We ran r²SCAN on Ti6C3N2 (C2/m) (-3% biaxial strain in the (010) plane) and found that its mean atomic volume is 10.3 Å³/atom.
We ran LDA on SrHfGe₂O₆ (F4̄3m) and found that its mean atomic volume is 11.7 Å³/atom.
We ran PBE+U on EuNi₅AsP₂ (Cmcm) and found that its mean atomic volume is 14.0 Å³/atom.
In the lab, unstrained VS (Pnma) shows a volume of 14.11 Å³/atom (diffraction). When MnP-type VS (ε_biax = -0.8% in the (010) plane) is calculated with PBEsol, the mean atomic volume is 12.9 Å³/atom.
Measurements on unstrained Fe3Si (Fm-3m) find a volume of 11.24 Å³/atom (diffraction). When gupeiite (Fe₃Si) (-3% [111] uniaxial strain) is calculated with HSE06 (remark: doubtful), the mean atomic volume is 11.9 Å³/atom.
Experiment gives unstrained Nb3Pt (Pm-3n) a volume of 17.13 Å³/atom (diffraction). We ran r²SCAN on A15 Nb₃Pt (Pm3̄n) (ε_biax = -1% in the (110) plane) and found that its mean atomic volume is 17.1 Å³/atom.
We ran r²SCAN on Nb₅Ru (P4/mmm) (ε_biax = +1% in the (001) plane) and found that its mean atomic volume is 17.4 Å³/atom.
We ran r²SCAN on GeSn₆C (R3m) and found that its mean atomic volume is 29.7 Å³/atom.
In the lab, unstrained V3Pd (Pm-3n) shows a volume of 14.07 Å³/atom (diffraction). When A15 V₃Pd (+0.5% [111] uniaxial strain) is calculated with HSE06, the mean atomic volume is 13.5 Å³/atom.
When Ir₂AgRu₄ (Imm2) (at 4 GPa) is calculated with PET-OMAD-S (machine-learned potential), the mean atomic volume is 13.8 Å³/atom.
We ran r²SCAN on CsCl-type TiCo and found that its mean atomic volume is 13.3 Å³/atom.
We ran r²SCAN on MoReS₂Te₂ (Imm2) (ε_biax = -0.8% in the (001) plane) and found that its mean atomic volume is 22.0 Å³/atom.
When MgCd₂Hg₂Te₅ (Imm2) (ε_biax = +1.5% in the (001) plane) is calculated with PET-OMat-S (machine-learned potential), the mean atomic volume is 36.6 Å³/atom.
We ran r²SCAN on Ba₂Sr₂Se₃Te (Pmmm) and found that its mean atomic volume is 35.9 Å³/atom.
When TiPd3 (Pm-3m) is measured, the volume is 13.94 Å³/atom (diffraction). When L12 TiPd₃ (Pm3̄m) is calculated with SevenNet-l3i5 (machine-learned potential), the mean atomic volume is 15.2 Å³/atom.
Experimentally, unstrained Zr5Te4 (I4/m) has a volume of 24.74 Å³/atom (293 K, diffraction). We ran CHGNet 0.3.0 (machine-learned potential) on Zr₅Te₄ (I4/m) (+3% [100] uniaxial strain) and found that its mean atomic volume is 26.0 Å³/atom.
We ran vdW-DF3-opt2 on CoPb8 (P-62m) and found that its mean atomic volume is 27.8 Å³/atom.
When Ni₃Au₂Zn₃ (P4̄m2) is calculated with PBEsol, the mean atomic volume is 13.0 Å³/atom.
We ran LDA on BiSF (P4/nmm) and found that its mean atomic volume is 17.1 Å³/atom.
When K₂HgSiTe₄ (I4̄2m) (+0.75% [001] uniaxial strain) is calculated with r²SCAN, the mean atomic volume is 34.0 Å³/atom.
When CuZnO₂ (P3m1) (+1% [11̄00] uniaxial strain) is calculated with vdW-DF-cx, the mean atomic volume is 11.7 Å³/atom.
When Rh₃Co₅ (I4̄m2) is calculated with PBEsol, the mean atomic volume is 11.7 Å³/atom.
When YScAu₂Cd₂ (P4/mmm) is calculated with SevenNet-0 (machine-learned potential), the mean atomic volume is 21.6 Å³/atom.
When Au₂CdGeSe₃Te (Cm) is calculated with PBEsol, the mean atomic volume is 26.6 Å³/atom.